First-principles data

* FeCoNi2 in Pmma, biaxial ε∥ = +1.6%, (001) plane: EAM (force field) volume per atom 11 Å^3/atom
* HgZnS2 in Cm: MACE-MPA-0+D3(BJ) (machine-learned potential) volume per atom 23 Å^3/atom
* vacancy-ordered double perovskite Rb2SnCl6 in Fm-3m: r2SCAN volume per atom 29 Å^3/atom; vs experiment: volume 28.94 Å³/atom (diffraction)
* NiAl7 in P-6m2: EAM (force field) (remark: doubtful: it relaxed to a cell whose proportions differ from the given one's by over 8%) volume per atom 16 Å^3/atom
* GaAlO3 in R3c, biaxial ε∥ = +1.5%, (0001) plane: PBEsol volume per atom 9 Å^3/atom
* TaWMo2S8 in Pmm2, +0.8% strain applied along the [001] axis: PBE+D3(BJ) volume per atom 18 Å^3/atom
* Ta2WMo2 in Fmmm, biaxial ε∥ = +1.5%, (001) plane: PBEsol volume per atom 17 Å^3/atom
* InGa2AlO6 in Cm: MACE-MPA-0 (machine-learned potential) volume per atom 12 Å^3/atom
* hexagonal GeSb4Te7: rev-vdW-DF2 volume per atom 32 Å^3/atom
* Ga3N2Sb in P63mc: PBEsol volume per atom 16 Å^3/atom
* wurtzite HgTe: Stillinger-Weber (force field) volume per atom 34 Å^3/atom; vs experiment: HgTe (F-43m): volume 34.01 Å³/atom (diffraction)
* Cd6Se5Te in Cm, biaxial ε∥ = -0.8%, (100) plane: LDA volume per atom 28 Å^3/atom
* 4H-SiC, initialized in form 1 of P63mc: rev-vdW-DF2 volume per atom 10 Å^3/atom; vs experiment: SiC (24-layer polytype, R3m): volume 10.37 Å³/atom (diffraction)
* CoRh2O4 in Fd-3m, -1.5% biaxial strain in the (001) plane: PET-OMat-S (machine-learned potential) volume per atom 11 Å^3/atom
* rock-salt ZnTe in Fm-3m: PBEsol volume per atom 23 Å^3/atom; vs experiment: ZnTe (F-43m): volume 28.22 Å³/atom (diffraction)
* HfPdSi in Pnma: PET-MAD-S 1.6 (machine-learned potential) volume per atom 16 Å^3/atom; vs experiment: volume 16.05 Å³/atom (diffraction)
* HfSiC2 in R3m: PBE volume per atom 13 Å^3/atom
* cubic perovskite PbSnO3, optimization started from an orthorhombic Pmmm cell: PBE volume per atom 14 Å^3/atom; vs experiment: PbSnO3 (Fd-3m): volume 15.39 Å³/atom (diffraction)
* orthorhombic PtSi in Pnma: PBE volume per atom 15 Å^3/atom; vs experiment: volume 14.95 Å³/atom (diffraction)
* CaSe2 in I4/mmm: PBE+D3(BJ) volume per atom 25 Å^3/atom
* WMoO6 in Pmm2: PET-OMAD-S (machine-learned potential) volume per atom 14 Å^3/atom
* Hf2Ti2C3N in R-3m, +2% biaxial strain in the (0001) plane: r2SCAN volume per atom 11 Å^3/atom
* PtPd2TiSi4 in Pm: SevenNet-l3i5 (machine-learned potential) (remark: doubtful: it relaxed to a cell whose proportions differ from the given one's by over 8%) volume per atom 15 Å^3/atom
* Sn2Pb5Si in R3m: SCAN volume per atom 37 Å^3/atom
* MgCu2 in I4/mmm: PET-OMat-S (machine-learned potential) volume per atom 14 Å^3/atom; vs experiment: MgCu2 (Fd-3m): volume 14.42 Å³/atom (diffraction)
* Cd4SeTe3 in R3m, at 6 GPa: PBEsol volume per atom 30 Å^3/atom
* TaV2MoCN3 in P3m1, biaxial ε∥ = -1.2%, (0001) plane: PBE volume per atom 10 Å^3/atom
* HgZnTe2 in P3m1: MACE-MPA-0+D3(BJ) (machine-learned potential) volume per atom 32 Å^3/atom
* TaSnS4 in P-6m2: optB88-vdW volume per atom 21 Å^3/atom
* CuCo2AlO4 in C2/m: LDA volume per atom 10 Å^3/atom
* ZrPtS4 in P2/m: PBE+D3(BJ) volume per atom 20 Å^3/atom
* HfZrCo6B in P4mm, biaxial ε∥ = -2.4%, (100) plane: PBE volume per atom 12 Å^3/atom